First-principles data

formula; symmetry; system; lab value; functional; result
GeSb2SeTe3; R3m, no. 160; -; -; DFT (PBEsol); "a 4.182 Å; lattice parameter c 38.42 Å; ρ 6.660 g/cm^3; mean nearest-neighbour distance 2.918 Å; shortest bond length from Sb to its first coordination sphere 2.837 Å; maximum first-shell bond length around antimony 3.115 Å"
In5PAs4; I-4m2; +1.5% uniaxial strain along [110]; -; DFT (r2SCAN); "a 4.316 Å; lattice parameter c 30.13 Å; ρ 5.355 g/cm^3; mean nearest-neighbour distance 2.626 Å; shortest bond length from As to its first coordination sphere 2.642 Å; maximum first-shell bond length around arsenic 2.644 Å"
YCo4B; P6/mmm, no. 191; -; a = 5.02, c = 6.875 Å; DFT (PBEsol); "a 4.926 Å; lattice parameter c 6.754 Å; ρ 7.849 g/cm^3; mean nearest-neighbour distance 2.225 Å"
NbWSi4; Amm2; -; -; DFT (r2SCAN); "a 4.049 Å; cell parameter along the b axis 3.306 Å; lattice parameter c 12.78 Å; ρ 7.556 g/cm^3; mean nearest-neighbour distance 2.592 Å; shortest bond length from Si to its first coordination sphere 2.562 Å"
GaAl2As2Sb; P3m1; -; -; DFT (PBEsol); "a 4.129 Å; lattice parameter c 10.12 Å; ρ 4.392 g/cm^3; mean nearest-neighbour distance 2.492 Å"
Ni2GeSi; Pmm2, no. 25; uniaxial strain ε = +2.4% along [001]; -; DFT (PBEsol); "a 3.165 Å; cell parameter along the b axis 3.164 Å; lattice parameter c 4.868 Å; ρ 7.430 g/cm^3; mean nearest-neighbour distance 2.378 Å; shortest bond length from Ni to its first coordination sphere 2.356 Å"
AgCuCl2; R-3m, no. 166; at 16 GPa; -; DFT (PBEsol); "a 3.257 Å; lattice parameter c 19.52 Å; ρ 6.734 g/cm^3; mean nearest-neighbour distance 2.426 Å; shortest bond length from Cu to its first coordination sphere 2.361 Å; maximum first-shell bond length around copper 2.361 Å"
Y2PdInSn4; P4/mmm, no. 123; -; -; DFT (PBEsol); "a 4.594 Å; lattice parameter c 8.639 Å; ρ 7.959 g/cm^3; mean nearest-neighbour distance 3.108 Å"
Y3TiO6; P-62m, no. 189; -; -; DFT (r2SCAN); "a 6.829 Å; lattice parameter c 4.236 Å; ρ 3.985 g/cm^3; mean nearest-neighbour distance 2.063 Å; shortest bond length from Ti to its first coordination sphere 1.893 Å; maximum first-shell bond length around titanium 2.118 Å"
ScTi3N4; Pm-3m; -; -; DFT (PBE); "a 4.311 Å; ρ 5.069 g/cm^3; mean nearest-neighbour distance 2.155 Å"
Mg3Pd3As4; P-43m, no. 215; uniaxial strain ε = +0.8% along [111]; -; DFT (PBEsol); "a 5.934 Å; ρ 5.499 g/cm^3; ⟨ε⊥⟩ -0.302 %"
Co3NiSi8; Cmmm, no. 65; -; -; DFT (PBEsol); "a 7.517 Å; cell parameter along the b axis 10.65 Å; lattice parameter c 3.764 Å; ρ 5.070 g/cm^3; mean nearest-neighbour distance 2.293 Å; shortest bond length from Co to its first coordination sphere 2.287 Å"
NaAuRe2O8; I-4; -; -; DFT (PBEsol); "a 5.398 Å; lattice parameter c 11.28 Å; ρ 7.281 g/cm^3; mean nearest-neighbour distance 1.860 Å; shortest bond length from Na to its first coordination sphere 2.452 Å; maximum first-shell bond length around sodium 2.652 Å"
wurtzite CdTe; P6_3mc, no. 186; -; a = 4.57, c = 7.47 Å, density 5.9 g/cm³ (wurtzite, 300 K); DFT (PBE); "a 4.672 Å; lattice parameter c 7.662 Å; ρ 5.503 g/cm^3; mean nearest-neighbour distance 2.864 Å; shortest bond length from Cd to its first coordination sphere 2.864 Å; maximum first-shell bond length around cadmium 2.869 Å"
WVS4; P-3m1, no. 164; -1% isotropic strain within the (0001) plane; -; PBE+D3(BJ); "a 3.115 Å; lattice parameter c 23.77 Å; ρ 6.035 g/cm^3; mean nearest-neighbour distance 2.366 Å; shortest bond length from S to its first coordination sphere 2.332 Å; maximum first-shell bond length around sulfur 2.399 Å"
TaSiC2; R3m, no. 160; -; -; DFT (PBE); "a 3.214 Å; lattice parameter c 16.70 Å; ρ 7.773 g/cm^3; mean nearest-neighbour distance 1.971 Å"
TaSbSe5; Pm, no. 6; -; -; PBE+D3(BJ); "a 6.249 Å; cell parameter along the b axis 3.864 Å; lattice parameter c 9.458 Å; ρ 5.104 g/cm^3; mean nearest-neighbour distance 2.518 Å; angle β between the conventional lattice vectors a and c 96.39 degrees"
K2PdCl4; P4/mmm, no. 123; +1.5% isotropic strain within the (001) plane; "unstrained K2PdCl4 (P4/mmm): density 2.7 g/cm³; unstrained K2PdCl4 (tetragonal, P4/mmm): a = 7.054, c = 4.108 Å"; DFT (r2SCAN); "a 7.168 Å; lattice parameter c 4.042 Å; ρ 2.610 g/cm^3; mean nearest-neighbour distance 2.586 Å; shortest bond length from Pd to its first coordination sphere 2.320 Å; maximum first-shell bond length around palladium 2.320 Å"
Mg2CdZnO4; P3m1, no. 156; -2% isotropic strain within the (11-20) plane; -; DFT (PBEsol); "a 3.294 Å; lattice parameter c 10.54 Å; ρ 4.767 g/cm^3; mean nearest-neighbour distance 1.980 Å; shortest bond length from O to its first coordination sphere 1.947 Å; maximum first-shell bond length around oxygen 2.195 Å"
In5As2Sb3; R3m; at 2 GPa; -; DFT (PBE); "a 4.505 Å; lattice parameter c 55.05 Å; ρ 5.607 g/cm^3; mean nearest-neighbour distance 2.728 Å; shortest bond length from Sb to its first coordination sphere 2.792 Å; maximum first-shell bond length around antimony 2.840 Å"
MgSc6HfO12; C2, no. 5; -0.5% isotropic strain within the (001) plane; -; DFT (PBE); "a 11.65 Å; cell parameter along the b axis 9.117 Å; lattice parameter c 5.824 Å; ρ 3.900 g/cm^3; mean nearest-neighbour distance 1.992 Å; shortest bond length from Mg to its first coordination sphere 2.130 Å"
IrCoNi2Si4; Pm, no. 6; +1.5% isotropic strain within the (001) plane; -; DFT (PBEsol); "a 5.275 Å; cell parameter along the b axis 3.312 Å; lattice parameter c 5.773 Å; ρ 7.917 g/cm^3; mean nearest-neighbour distance 2.304 Å; shortest bond length from Si to its first coordination sphere 2.270 Å"
GaB2P3; P3m1, no. 156; -; -; DFT (PBE); "a 3.423 Å; lattice parameter c 8.576 Å; ρ 3.516 g/cm^3; mean nearest-neighbour distance 2.030 Å"
DyNi9Au2; P63/mmc; -; -; DFT (PBE); "a 4.851 Å; lattice parameter c 15.56 Å"